First-principles data

[r²SCAN+U] BaMn2UO6 (space group Fm-3m): ΔEf = -1.76 eV/atom
[r²SCAN+rVV10] sodium tetrachloropalladate(II) (Na2PdCl4) (space group P4/mmm, no. 123): ΔEf = -1.50 eV/atom
[GGA-PBE] Zr5Sn3C (space group P63/mcm): ΔEf = -0.69 eV/atom
[r²SCAN+U] TiVO4 (space group Pmc21, no. 26): ΔEf = -2.82 eV/atom
[r²SCAN] RbIrTcF6 (space group F-43m, no. 216): ΔEf = -1.90 eV/atom
[GGA-PBE] Cs4HfSe4 (space group P42/nmc, no. 137), spin-paired calculation: ΔEf = -1.33 eV/atom
[GGA-PBE] A15 Ti3Ir: ΔEf = -0.57 eV/atom
[r²SCAN+rVV10] Tl3AgTe2 (space group P21/m): ΔEf = -0.29 eV/atom; vs measured: Tl3AgTe2 (P21/c): formation enthalpy -149.1 kJ/mol (298 K, EMF)
[r²SCAN] Nb3Hg (space group Pm-3n, no. 223): ΔEf = 0.10 eV/atom
[GGA-PBE] SrEuAuAs (space group F-43m, no. 216): ΔEf = -0.99 eV/atom
[r²SCAN+rVV10] Ca2Bi4O7I2 (space group Cm, no. 8): ΔEf = -1.67 eV/atom
[r²SCAN] magnesium fluoroborate (Mg(BF4)2) (space group P21, no. 4): ΔEf = -3.29 eV/atom
[rev-vdW-DF2] TlSO3F (space group R-3m, no. 166): ΔEf = -1.42 eV/atom
[r²SCAN] LiCr2H6 (space group P42/mnm, no. 136): ΔEf = -0.09 eV/atom
[r²SCAN] CsZnAsSe4 (space group I-4, no. 82): ΔEf = -0.58 eV/atom
[r²SCAN] half-Heusler LiGaSn: ΔEf = -0.25 eV/atom